DFT results

Compound  Space group  System  expt.  Theory  Remark  Average volume per atom [Å³/atom]
Mo6AlGa  Pm-3  -  -  PET-MAD-S 1.6 (machine-learned potential)  -  15.2
BaPbSn2O6  Amm2, orthorhombic  biaxial ε∥ = -1%, (001) plane  -  PET-OMAD-S+D3(BJ) (machine-learned potential)  -  13.4
CoAsP  P21, monoclinic  biaxial ε∥ = -3.6%, (001) plane  -  PET-OMat-S (machine-learned potential)  -  13.7
NbRu2IrO8  Cmm2, orthorhombic  +2% uniaxial deformation along [001]  -  DFT (LDA)  -  10.6
SrHg2SnO5  P3m1, trigonal  -  -  revPBE+D3(BJ)  -  14.6
KYMo2O6  P4/mmm, tetragonal  -  -  MACE-MPA-0 (machine-learned potential)  -  13.2
Cu2FeSnSe4  I-42m  -  -  DFT-PBEsol  -  22.2
Hf2SnSiO8  I-4m2, tetragonal  biaxial ε∥ = -1%, (100) plane  -  DFT-PBE  -  12.0
InAuO  P4222, tetragonal  -  -  DFT-PBE  -  21.7
YScInN3  Cm, monoclinic  -  -  DFT-PBEsol  -  12.7
InSc2BN4  Cm, monoclinic  biaxial ε∥ = +0.75%, (010) plane  -  RPBE  doubtful: this method may have relaxed the cell to another structure than the given one  15.3
Hf9WFe3P  P63/mmc, hexagonal  -  -  DFT-PBE  -  18.5
HfWO4  P21, monoclinic  -  -  PET-OMat-S (machine-learned potential)  doubtful: it relaxed to a cell whose proportions differ from the given one's by over 8%  11.7
TiCuBi  P63/mmc, hexagonal  -  -  DFT-PBE  -  18.7
Ca2Mn2N  P4/mmm, tetragonal  -  -  DFT-PBE  -  19.2
K2SnF6 (potassium hexafluorostannate)  P-3m1, trigonal  -  -  DFT-PBE  -  16.6
Cd5S3Se2  Cm, monoclinic  -  -  PET-OMAD-S (machine-learned potential)  -  26.0
AuNi2SbO4  P2/m, monoclinic  -  -  DFT-PBEsol  -  12.5
Mg2SiO4 (magnesium orthosilicate)  P-3m1, trigonal  initial structure: P-3m1  Mg2SiO4 (Pnma): volume 10.33 Å³/atom (298 K, diffraction)  SevenNet-l3i5 (machine-learned potential)  -  10.8
CsKGe2Cl6  P4/mmm, tetragonal  -  -  DFT-PBEsol  -  27.9
FeCoPtNi  Pmmm, orthorhombic  pressure: 3 GPa  -  DFT-PBE  -  12.3
L10 NiCu  P4/mmm  -0.8% biaxial strain in the (001) plane  -  DFT (r2SCAN)  -  10.8
NaFeH4  Cmmm, orthorhombic  -  -  rev-vdW-DF2  -  9.3
Be5Fe2Al4  C2/m, monoclinic  biaxial ε∥ = -2.4%, (001) plane  -  SevenNet-l3i5 (machine-learned potential)  -  11.0
HfTi2C3  I4/mmm, tetragonal  -  -  DFT (r2SCAN)  -  11.0
W3MoSe8  Imm2, orthorhombic  biaxial ε∥ = -0.5%, (001) plane  -  PBE+D3(BJ)  -  19.7
LaIrGe3  I4mm  -1% biaxial strain in the (001) plane  -  DFT (r2SCAN)  -  19.7
ErAs (erbium arsenide)  Fm-3m, cubic  -  volume 23.54 Å³/atom (diffraction)  DFT (r2SCAN)  not the ground state  24.2
Heusler Rh2MnSi  -  -  -  PET-OMat-S (machine-learned potential)  -  13.3
Ta2AsP  P-6m2, hexagonal  -  -  DFT (r2SCAN)  -  16.5
MgCu2VO4  P-6m2  -1.5% biaxial strain in the (0001) plane  -  PET-OMAD-S (machine-learned potential)  -  10.9
Si2GeSn  Pmm2  +1% biaxial strain in the (001) plane  -  DFT (LDA)  -  23.6